Simulation summary

When Rh3GaC (Pm-3m) is calculated with HSE06, the ΔEf is -0.31 eV/atom.
We ran PBEsol on CaCu2TiS4 (I222) (external pressure of 3 GPa) and found that its volume per atom is 17.8 Å³/atom.
We ran HSEsol on KNaPH (P3m1) (ε = +3% along [11-20], all other strain components zero) and found that its theoretical band gap is 1.62 eV.
When C5N4 (R3c) (under +2.25% shear between [1-100] and [11-20]) is calculated with HSE06+D3, the theoretical band gap is 7.61 eV.
When Ru4NiAl5 (C2/m) is calculated with LDA (VWN), the density of states N(E) averaged over approximately EF ± 0.2 eV is 0.534 states/eV per atom.
We ran r2SCAN on Ti3Si4C7 (R3m) and found that its photon energy at which the absorption coefficient reaches 10 μm⁻¹ is 1.531 eV, its reflectance R at λ = 589 nm is 33.76 %, its RI at 589 nm is 3.594, its optical constant k at λ = 589 nm is 0.774, its RI at 193 nm is 2.539 and its optical constant k at λ = 193 nm is 1.554.
We ran HSE06 on Sn5S2Se8 (C2/m) and found that its theoretical band gap is 1.39 eV. Experimentally, SnS0.4Se1.6 (alloy, P-3m1) has an optical gap of 1.41 eV (300 K, piezoreflectance).
When fluorite-type AuIn2 ((110) plane strained biaxially by +3%) is calculated with HSE06, the theoretical band gap is 0.00 eV. As measured, unstrained AuIn2 (Fm-3m) has a band gap of 0 eV (a metal, no gap).